Computed values

Crystal & Space group & Case & observed & Theory & Result \\
\hline
Ta3SnS6 & P63/mcm & -1% biaxial strain in the (11-20) plane & - & DFT (PBEsol) & lattice parameter along the a axis 5.692 angstrom; c-axis lattice parameter 14.35 angstrom; mass per unit volume 6.995 g/cm3; avg. NN distance rNN 2.486 angstrom; minimum first-shell coordination distance d_min of S 2.449 angstrom; maximum distance from S to its first-shell neighbors 2.479 angstrom \\
brookite TiO2 & Pbca & +3% biaxial strain in the (100) plane & TiO2 (oP24, Pbca): a = 9.19 Å (on the paper's own axes); unstrained TiO2 (brookite, Pbca): density = 4.1 g/cm³ (specific gravity) & DFT (PBE) & lattice parameter along the a axis 5.026 angstrom; cell parameter along the b axis 9.537 angstrom; c-axis lattice parameter 5.670 angstrom; mass per unit volume 3.904 g/cm3; avg. NN distance rNN 1.877 angstrom; minimum first-shell coordination distance d_min of Ti 1.862 angstrom \\
MnCoAl2 & P4/mmm & +1.2% biaxial strain in the (110) plane & - & DFT (PBEsol) & lattice parameter along the a axis 4.077 angstrom; c-axis lattice parameter 2.869 angstrom; mass per unit volume 5.846 g/cm3; avg. NN distance rNN 2.493 angstrom; minimum first-shell coordination distance d_min of Al 2.493 angstrom; maximum distance from Al to its first-shell neighbors 2.493 angstrom \\
LiAuI4 & P21/c & +0.5% biaxial strain in the (001) plane & LiAuI4 (P21/c): a = 7.1, b = 4.339 Å (diffraction, on the paper's own axes) & PBE+D3(BJ) & lattice parameter along the a axis 7.092 angstrom; cell parameter along the b axis 4.284 angstrom; c-axis lattice parameter 14.25 angstrom; mass per unit volume 6.133 g/cm3; avg. NN distance rNN 2.717 angstrom; minimum first-shell coordination distance d_min of Au 2.666 angstrom \\
Ti2Nb3N5 & P-6m2 & - & - & DFT-LDA & lattice parameter along the a axis 2.897 angstrom; c-axis lattice parameter 13.82 angstrom; mass per unit volume 7.348 g/cm3; avg. NN distance rNN 2.161 angstrom \\
ThBi2 & P4/nmm & at 1 GPa & ThBi2 (C38 (Cu2Sb type), P4/nmm) at ambient pressure: a = 4.495, c = 9.308 Å & r2SCAN meta-GGA & lattice parameter along the a axis 4.524 angstrom; c-axis lattice parameter 9.314 angstrom; mass per unit volume 11.32 g/cm3; avg. NN distance rNN 3.264 angstrom; minimum first-shell coordination distance d_min of Th 3.296 angstrom; maximum distance from Th to its first-shell neighbors 3.440 angstrom \\
Li4Fe3CoO8 & R-3m & -0.5% uniaxial strain along [0001] & - & DFT (PBEsol) & lattice parameter along the a axis 5.772 angstrom; c-axis lattice parameter 14.33 angstrom; mass per unit volume 4.606 g/cm3; avg. NN distance rNN 1.996 angstrom; minimum first-shell coordination distance d_min of Co 1.934 angstrom; maximum distance from Co to its first-shell neighbors 1.934 angstrom \\
CoWP & Pnma & +1.2% biaxial strain in the (001) plane & - & DFT (PBE) & lattice parameter along the a axis 5.859 angstrom; cell parameter along the b axis 3.804 angstrom; c-axis lattice parameter 6.690 angstrom; mass per unit volume 12.19 g/cm3; avg. NN distance rNN 2.262 angstrom; minimum first-shell coordination distance d_min of Co 2.206 angstrom \\
SrSmCoO4 & Cmcm & - & - & PBE+U & lattice parameter along the a axis 5.337 angstrom; cell parameter along the b axis 12.17 angstrom; c-axis lattice parameter 5.357 angstrom \\
TiTaN2 & P-6m2 & at 2 GPa & - & DFT (PBEsol) & lattice parameter along the a axis 2.929 angstrom; c-axis lattice parameter 5.296 angstrom; mass per unit volume 10.84 g/cm3; avg. NN distance rNN 2.141 angstrom \\
ZrTa5C6 & P-3m1 & - & - & DFT (PBEsol) & lattice parameter along the a axis 3.166 angstrom; c-axis lattice parameter 15.52 angstrom; mass per unit volume 13.17 g/cm3; avg. NN distance rNN 2.229 angstrom \\
kappa-phase Hf9W4Ni & - & - & - & DFT (PBE) & lattice parameter along the a axis 8.695 angstrom; c-axis lattice parameter 8.482 angstrom \\
CoNi2Sn6 & I4/mmm & - & - & DFT (PBEsol) & lattice parameter along the a axis 4.359 angstrom; c-axis lattice parameter 18.50 angstrom; mass per unit volume 8.394 g/cm3; avg. NN distance rNN 2.660 angstrom; minimum first-shell coordination distance d_min of Sn 2.656 angstrom; maximum distance from Sn to its first-shell neighbors 3.107 angstrom \\
W5S6Se4 & Cm & - & - & r2SCAN+D3(BJ) & lattice parameter along the a axis 15.82 angstrom; cell parameter along the b axis 3.223 angstrom; c-axis lattice parameter 11.20 angstrom; mass per unit volume 8.310 g/cm3; avg. NN distance rNN 2.435 angstrom; β angle of the conventional unit cell 92.05 deg \\
GeHf5N8 & I-4 & - & - & DFT (PBE) & lattice parameter along the a axis 7.568 angstrom; c-axis lattice parameter 7.251 angstrom; mass per unit volume 8.613 g/cm3; avg. NN distance rNN 1.991 angstrom; minimum first-shell coordination distance d_min of Hf 2.039 angstrom; maximum distance from Hf to its first-shell neighbors 2.115 angstrom \\
Hf2ZrMoN4 & P3m1 & at 10 GPa & - & DFT (PBEsol) & lattice parameter along the a axis 2.998 angstrom; c-axis lattice parameter 11.30 angstrom; mass per unit volume 11.34 g/cm3; avg. NN distance rNN 2.214 angstrom; minimum first-shell coordination distance d_min of Zr 2.282 angstrom; maximum distance from Zr to its first-shell neighbors 2.294 angstrom \\
Al2TaNbO8 & Cm & +2.4% biaxial strain in the (010) plane & - & DFT (PBE) & lattice parameter along the a axis 12.56 angstrom; cell parameter along the b axis 3.745 angstrom; c-axis lattice parameter 6.682 angstrom; mass per unit volume 5.056 g/cm3; avg. NN distance rNN 1.885 angstrom; minimum first-shell coordination distance d_min of O 1.796 angstrom \\
KNbV2O8 & R-3 & - & - & PBE+U & lattice parameter along the a axis 5.428 angstrom; c-axis lattice parameter 24.42 angstrom \\
KLaTi2O6 & I-42m & -1.5% biaxial strain in the (001) plane & - & DFT (PBEsol) & lattice parameter along the a axis 5.381 angstrom; c-axis lattice parameter 7.939 angstrom; mass per unit volume 5.342 g/cm3; avg. NN distance rNN 2.065 angstrom; minimum first-shell coordination distance d_min of La 2.465 angstrom; maximum distance from La to its first-shell neighbors 3.042 angstrom \\
MnNiAsBr & P3m1 & at 8 GPa & - & DFT (PBEsol) & lattice parameter along the a axis 3.431 angstrom; c-axis lattice parameter 5.977 angstrom; mass per unit volume 7.315 g/cm3; avg. NN distance rNN 2.409 angstrom; minimum first-shell coordination distance d_min of Ni 2.314 angstrom; maximum distance from Ni to its first-shell neighbors 2.628 angstrom \\
Dy2Ni12As7 & P-6 & - & - & DFT (PBE) & lattice parameter along the a axis 9.343 angstrom; c-axis lattice parameter 3.835 angstrom \\
Ga7AlAs8 & Pm & - & - & r2SCAN meta-GGA & lattice parameter along the a axis 6.589 angstrom; cell parameter along the b axis 7.992 angstrom; c-axis lattice parameter 6.919 angstrom; mass per unit volume 5.080 g/cm3; avg. NN distance rNN 2.451 angstrom; β angle of the conventional unit cell 90.00 deg \\
V3Cu3C & Fd-3m & - & - & DFT (PBE) & lattice parameter along the a axis 11.00 angstrom \\
2H-CuInO2 & - & -3.6% biaxial strain in the (0001) plane & - & DFT (PBEsol) & lattice parameter along the a axis 3.181 angstrom; c-axis lattice parameter 11.85 angstrom; mass per unit volume 6.729 g/cm3; avg. NN distance rNN 1.920 angstrom; lattice strain Δd/d0 of the (0001) planes 2.337 % \\